Compound & Symmetry & System & lab value & Theory & Remark & Result \\
\hline
Pu$_{4}$YCo$_{3}$ & #140 & - & - & r2SCAN meta-GGA & doubtful & c$_{13}$ 29.88 GPa; c$_{33}$ 95.66 GPa; c$_{44}$ 15.38 GPa; largest on-site spin moment 4.899 μ_B; isotropic Poisson ratio (VRH) 0.378; longitudinal wave speed c$_{L}$ in a polycrystal 2.575 km s⁻¹ \\
Sr$_{2}$BiI & #166 & - & - & GGA-PBEsol & - & c$_{13}$ 15.15 GPa; c$_{33}$ 29.37 GPa; c$_{44}$ 14.77 GPa; isotropic Poisson ratio (VRH) 0.255; longitudinal wave speed c$_{L}$ in a polycrystal 2.748 km s⁻¹; S-wave velocity of the polycrystalline material 1.576 km s⁻¹ \\
Ta$_{2}$CrGe$_{3}$C$_{6}$ & #156 & using the Ta$_{2}$TiGe$_{3}$C$_{6}$ cell parameters & - & r2SCAN meta-GGA & - & c$_{13}$ 80.19 GPa; c$_{33}$ 322.2 GPa; c$_{44}$ 62.93 GPa; largest on-site spin moment 2.197 μ_B; isotropic Poisson ratio (VRH) 0.262; longitudinal wave speed c$_{L}$ in a polycrystal 6.227 km s⁻¹ \\
LiCdBN$_{2}$ & #119 & - & - & HSEsol & - & c$_{13}$ 75.95 GPa; c$_{33}$ 165.2 GPa; c$_{44}$ 11.14 GPa; isotropic Poisson ratio (VRH) 0.389; longitudinal wave speed c$_{L}$ in a polycrystal 5.662 km s⁻¹; S-wave velocity of the polycrystalline material 2.418 km s⁻¹ \\
SnTe & #194 & using the PbTe cell parameters & unstrained SnTe (Fm-3m): Poisson's ratio 0.267 (isotropic average of measured elastic constants), longitudinal speed of sound 3250 m/s (ultrasonic pulse echo), transverse speed of sound 1838 m/s, or 1.838 km/s & GGA-PBEsol & - & c$_{13}$ 27.38 GPa; c$_{33}$ 64.25 GPa; c$_{44}$ 30.37 GPa; isotropic Poisson ratio (VRH) 0.261; longitudinal wave speed c$_{L}$ in a polycrystal 3.062 km s⁻¹; S-wave velocity of the polycrystalline material 1.742 km s⁻¹ \\
W2FePt9 & P4/mmm & - & - & GGA-PBEsol & - & c$_{13}$ 237.4 GPa; c$_{33}$ 368.3 GPa; c$_{44}$ 132.0 GPa; largest on-site spin moment 3.205 μ_B; isotropic Poisson ratio (VRH) 0.338; longitudinal wave speed c$_{L}$ in a polycrystal 4.556 km s⁻¹ \\
MgY$_{2}$ & #139 & - & - & GGA-PBEsol & - & c$_{13}$ 36.92 GPa; c$_{33}$ 50.69 GPa; c$_{44}$ 41.01 GPa; isotropic Poisson ratio (VRH) 0.260; longitudinal wave speed c$_{L}$ in a polycrystal 4.358 km s⁻¹; S-wave velocity of the polycrystalline material 2.481 km s⁻¹ \\
CaLa$_{2}$IrO$_{6}$ & #148 & - & - & GGA-PBEsol & - & c$_{13}$ 78.07 GPa; c$_{33}$ 159.8 GPa; c$_{44}$ 38.54 GPa; largest on-site spin moment 0.508 μ_B; isotropic Poisson ratio (VRH) 0.341; longitudinal wave speed c$_{L}$ in a polycrystal 4.921 km s⁻¹ \\
PtPd$_{2}$In & #123 & - & - & GGA-PBEsol & - & c$_{13}$ 170.7 GPa; c$_{33}$ 233.4 GPa; c$_{44}$ 88.70 GPa; isotropic Poisson ratio (VRH) 0.362; longitudinal wave speed c$_{L}$ in a polycrystal 4.413 km s⁻¹; S-wave velocity of the polycrystalline material 2.053 km s⁻¹ \\
LaSH & #187 & - & - & GGA-PBEsol & - & c$_{13}$ 36.61 GPa; c$_{33}$ 168.3 GPa; c$_{44}$ 47.57 GPa; isotropic Poisson ratio (VRH) 0.239; longitudinal wave speed c$_{L}$ in a polycrystal 5.427 km s⁻¹; S-wave velocity of the polycrystalline material 3.176 km s⁻¹ \\
BaCoO$_{2}$H & #123 & - & - & AM05 & - & c$_{13}$ 84.01 GPa; c$_{33}$ 186.8 GPa; c$_{44}$ 95.06 GPa; largest on-site spin moment 1.576 μ_B; isotropic Poisson ratio (VRH) 0.246; longitudinal wave speed c$_{L}$ in a polycrystal 5.989 km s⁻¹ \\
Sr3Bi2O4Te2 & R-3m & - & - & HSE06+D3(BJ) & - & c$_{13}$ 36.10 GPa; c$_{33}$ 85.46 GPa; c$_{44}$ 30.36 GPa; isotropic Poisson ratio (VRH) 0.295; longitudinal wave speed c$_{L}$ in a polycrystal 3.775 km s⁻¹; S-wave velocity of the polycrystalline material 2.037 km s⁻¹ \\
PAt$_{3}$ & #148 & - & - & rev-vdW-DF2 & - & c$_{13}$ 5.78 GPa; c$_{33}$ 20.86 GPa; c$_{44}$ 8.40 GPa; isotropic Poisson ratio (VRH) 0.201 \\
VFeGa & #107 & - & - & GGA-PBEsol & - & c$_{13}$ 174.3 GPa; c$_{33}$ 232.5 GPa; c$_{44}$ 115.3 GPa; isotropic Poisson ratio (VRH) 0.304; longitudinal wave speed c$_{L}$ in a polycrystal 6.328 km s⁻¹; S-wave velocity of the polycrystalline material 3.355 km s⁻¹ \\
LaBiCu$_{2}$O$_{4}$ & #164 & - & - & WC & - & c$_{13}$ 88.66 GPa; c$_{33}$ 194.7 GPa; c$_{44}$ 9.10 GPa; isotropic Poisson ratio (VRH) 0.404; longitudinal wave speed c$_{L}$ in a polycrystal 4.695 km s⁻¹; S-wave velocity of the polycrystalline material 1.889 km s⁻¹ \\
BaTaP$_{2}$ & #166 & - & - & r2SCAN meta-GGA & - & c$_{13}$ 64.36 GPa; c$_{33}$ 178.5 GPa; c$_{44}$ 78.34 GPa; isotropic Poisson ratio (VRH) 0.248; longitudinal wave speed c$_{L}$ in a polycrystal 4.812 km s⁻¹; S-wave velocity of the polycrystalline material 2.785 km s⁻¹ \\
YCoC & #131 & - & - & r2SCAN meta-GGA & - & c$_{13}$ 65.09 GPa; c$_{33}$ 208.7 GPa; c$_{44}$ 56.10 GPa; largest on-site spin moment 1.239 μ_B; isotropic Poisson ratio (VRH) 0.278; longitudinal wave speed c$_{L}$ in a polycrystal 6.087 km s⁻¹ \\
Ca$_{2}$CN$_{2}$H$_{2}$ & #164 & - & - & rev-vdW-DF2 & - & c$_{13}$ 39.19 GPa; c$_{33}$ 131.8 GPa; c$_{44}$ 5.23 GPa; isotropic Poisson ratio (VRH) 0.373; longitudinal wave speed c$_{L}$ in a polycrystal 6.190 km s⁻¹; S-wave velocity of the polycrystalline material 2.782 km s⁻¹ \\
MgB$_{2}$Se$_{4}$ & #87 & - & - & GGA-PBEsol & - & c$_{13}$ 9.95 GPa; c$_{33}$ 142.2 GPa; c$_{44}$ 13.93 GPa; isotropic Poisson ratio (VRH) 0.237; longitudinal wave speed c$_{L}$ in a polycrystal 3.855 km s⁻¹; S-wave velocity of the polycrystalline material 2.264 km s⁻¹ \\
Y$_{2}$CrPt$_{3}$Si$_{4}$ & #115 & - & - & GGA-PBEsol & - & c$_{13}$ 134.8 GPa; c$_{33}$ 225.1 GPa; c$_{44}$ 73.67 GPa; largest on-site spin moment 2.058 μ_B; isotropic Poisson ratio (VRH) 0.327; longitudinal wave speed c$_{L}$ in a polycrystal 5.155 km s⁻¹ \\
Ag$_{2}$ClI & #156 & - & - & GFN1-xTB (tight binding) & - & c$_{13}$ 31.29 GPa; c$_{33}$ 53.29 GPa; c$_{44}$ 4.90 GPa; isotropic Poisson ratio (VRH) 0.415; longitudinal wave speed c$_{L}$ in a polycrystal 3.121 km s⁻¹; S-wave velocity of the polycrystalline material 1.192 km s⁻¹ \\
TaAu & #123 & - & - & r2SCAN meta-GGA & - & c$_{13}$ 167.7 GPa; c$_{33}$ 312.9 GPa; c$_{44}$ 122.6 GPa; isotropic Poisson ratio (VRH) 0.330; longitudinal wave speed c$_{L}$ in a polycrystal 4.199 km s⁻¹; S-wave velocity of the polycrystalline material 2.114 km s⁻¹ \\
Ni$_{9}$ZnBi$_{2}$ & #123 & - & - & r2SCAN meta-GGA & - & c$_{13}$ 134.2 GPa; c$_{33}$ 215.0 GPa; c$_{44}$ 81.71 GPa; largest on-site spin moment 0.560 μ_B; isotropic Poisson ratio (VRH) 0.321; longitudinal wave speed c$_{L}$ in a polycrystal 4.806 km s⁻¹ \\
Zr$_{2}$VAu & #123 & - & - & GGA-PBEsol & - & c$_{13}$ 124.4 GPa; c$_{33}$ 155.8 GPa; c$_{44}$ 54.87 GPa; isotropic Poisson ratio (VRH) 0.390; longitudinal wave speed c$_{L}$ in a polycrystal 4.348 km s⁻¹; S-wave velocity of the polycrystalline material 1.850 km s⁻¹ \\
Sc$_{2}$BiS & #166 & - & - & r2SCAN meta-GGA & - & c$_{13}$ 60.76 GPa; c$_{33}$ 138.0 GPa; c$_{44}$ 63.02 GPa; isotropic Poisson ratio (VRH) 0.252; longitudinal wave speed c$_{L}$ in a polycrystal 4.790 km s⁻¹; S-wave velocity of the polycrystalline material 2.760 km s⁻¹ \\
MgSc2O & R-3m & - & - & HSE06 hybrid DFT & - & c$_{13}$ 33.52 GPa; c$_{33}$ 162.0 GPa; c$_{44}$ 35.47 GPa; isotropic Poisson ratio (VRH) 0.258; longitudinal wave speed c$_{L}$ in a polycrystal 6.801 km s⁻¹; S-wave velocity of the polycrystalline material 3.885 km s⁻¹ \\
trigonal LuLi2NaP2 & P-3m1, No. 164 & - & - & GGA-PBEsol & - & c$_{13}$ 19.59 GPa; c$_{33}$ 39.25 GPa; c$_{44}$ 53.71 GPa; isotropic Poisson ratio (VRH) 0.108; longitudinal wave speed c$_{L}$ in a polycrystal 4.755 km s⁻¹; S-wave velocity of the polycrystalline material 3.152 km s⁻¹ \\
Ga$_{6}$Te$_{2}$Se$_{3}$S & #156 & - & - & r2SCAN+D3(BJ) & - & c$_{13}$ 10.12 GPa; c$_{33}$ 34.78 GPa; c$_{44}$ 10.00 GPa; isotropic Poisson ratio (VRH) 0.235 \\
Al$_{5}$PSb$_{4}$ & #82 & - & - & GGA-PBEsol & - & c$_{13}$ 44.76 GPa; c$_{33}$ 88.22 GPa; c$_{44}$ 40.19 GPa; isotropic Poisson ratio (VRH) 0.275; Vickers hardness (empirical model) 4.736 GPa; longitudinal wave speed c$_{L}$ in a polycrystal 5.039 km s⁻¹ \\
Al$_{5}$As$_{4}$Bi & #82 & - & - & GGA-PBEsol & - & c$_{13}$ 49.27 GPa; c$_{33}$ 97.56 GPa; c$_{44}$ 45.83 GPa; isotropic Poisson ratio (VRH) 0.271; longitudinal wave speed c$_{L}$ in a polycrystal 5.075 km s⁻¹; S-wave velocity of the polycrystalline material 2.845 km s⁻¹ \\
Na2InGaSe4 & I-4 & - & - & GGA-PBEsol & - & c$_{13}$ 24.95 GPa; c$_{33}$ 21.84 GPa; c$_{44}$ 14.02 GPa; isotropic Poisson ratio (VRH) 0.368; longitudinal wave speed c$_{L}$ in a polycrystal 2.991 km s⁻¹; S-wave velocity of the polycrystalline material 1.367 km s⁻¹ \\
Ti2ScN & R-3m & - & - & GGA-PBEsol & - & c$_{13}$ 49.13 GPa; c$_{33}$ 244.4 GPa; c$_{44}$ 27.99 GPa; isotropic Poisson ratio (VRH) 0.293; longitudinal wave speed c$_{L}$ in a polycrystal 6.778 km s⁻¹; S-wave velocity of the polycrystalline material 3.667 km s⁻¹ \\